First-principles data

DFT (r2SCAN) run on Lu2CuGa3 (P3m1), (10-13) facet finished: surface energy γ = 1.4 J m⁻²
DFT (r2SCAN) run on In3AlO6 (R-3) finished: mean atomic volume = 12 Å3/atom
DFT (r2SCAN) run on Th8Zn5Ga3Si10 (Amm2) finished: mean atomic volume = 20 Å3/atom
DFT (r2SCAN) run on Mn3Rh4PdAgIn3 (I-4m2) finished: formation energy from the elements = -0.5 eV atom⁻¹
HSE06+D3 run on WO2 (P6_3/mmc) finished: mean atomic volume = 11 Å3/atom [experiment: WO2 (P21/c): volume 11.09 Å³/atom (diffraction)]
DFT (r2SCAN) run on Sr2P7Br (P2_13), (110) facet finished: valence band maximum below the vacuum level = 5.1 eV
DFT (r2SCAN) run on Sc5Pd4Pt5ZnSn4 (R3m), (11-20) facet finished: workfunction = 4.0 eV
hybrid DFT (HSE06) run on CsSbN2 (Pbca) finished: computed E_g^dir = 2.51 eV, computed band gap including spin-orbit coupling = 2.47 eV
RPBE run on Tl2Rh5O10 (Cmcm), (001) facet (remark: relaxed again to a volume 10% larger than its try's) finished: E_ad of O using RPBE = 3.40 eV
DFT (r2SCAN) run on Sr3Pd4H12 (P4/mmm) finished: magnetic moment per atom = 0.0 μ_B/atom
r²SCAN+rVV10 run on SnGe7 (P-43m) finished: magnetic moment per atom = 0.0 μ_B/atom
r²SCAN+rVV10 run on CsTeO2F (P2_1/c) finished: computed bandgap = 4.2 eV